Calculated properties

Zn2BPN4 in I-4 / r²SCAN+rVV10 / cell volume per atom 9 Å3/atom
Al<sub>3</sub>Mo in Immm / r2SCAN / cell volume per atom 15 Å3/atom [measured: Al3Mo (Cm): volume 15.11 Å³/atom (diffraction)]